Simulation summary

* scheelite SrWO4 [I41/a], (001) surface: r2SCAN surface energy 0.54 J/m²
* BaHgSe$_{2}$ [Pmc2$_{1}$, #26]: r2SCAN volume 31.8 Å³ per atom; vs experimental value: volume 30.76 Å³/atom (153 K, diffraction)
* C$_{4}$O$_{2}$S$_{4}$ [P2$_{1}$/c, #14]: r2SCAN+rVV10 calculated least direct gap 2.69 eV
* Pd$_{8}$InSb$_{2}$ [C2/m, #12]: r2SCAN formation energy -0.44 eV per atom
* CaAgZn [C2/m], (20-1) surface: r2SCAN work function 2.88 eV
* trigonal LaSnSbO6 [P312]: r2SCAN volume 14.3 Å³ per atom
* Sc$_{3}$InS$_{6}$ [R3, #146]: G₀W₀@r2SCAN calculated excess of the least direct gap over the band gap by G0W0, before the exciton 0.38 eV
* Mo$_{2}$Ge$_{2}$C(0001) [P6$_{3}$/mmc, #194]: the study of adsorption in HSE06 (starting from r2SCAN's structures) adsorption energy of H by HSE06 -0.45 eV, adsorption energy of Cl by HSE06 -0.72 eV, adsorption energy of H less that of Cl by HSE06 0.27 eV
* MnCo$_{5}$Al$_{6}$ [P4/mmm, #123]: r2SCAN, from the Fermi surface mean plasma frequency 3.79 eV
* cubic perovskite SrNbO3 [Pm-3m]: r2SCAN+rVV10 formation energy -3.15 eV per atom
* Nb$_{4}$Ni$_{5}$Sn$_{5}$ [I$\bar{4}$, #82]: r2SCAN density 8.01 g/cm³, energy above competing phases -68 meV/atom, cohesive energy 4.93 eV/atom
* Zr$_{5}$Al$_{3}$N(10$\bar{1}$0) [P6$_{3}$/mcm, #193]: the study of adsorption in HSE06 (starting from r2SCAN's structures) adsorption energy of H by HSE06 -0.807 eV
* Pd$_{3}$Sb$_{2}$S$_{2}$ [C2/m, #12]: r2SCAN formation energy -0.36 eV per atom
* silver(I) sulfide (Ag$_{2}$S) [Cmcm, #63], (010) surface plane: r2SCAN+rVV10 surface energy 0.50 J/m²
* Mg$_{2}$HgCdS$_{4}$(110) [I$\bar{4}$2m, #121]: r2SCAN surface energy 0.51 J/m²
* Hf$_{2}$O [P$\bar{3}$1m, #162]: r2SCAN+rVV10 formation energy -1.95 eV per atom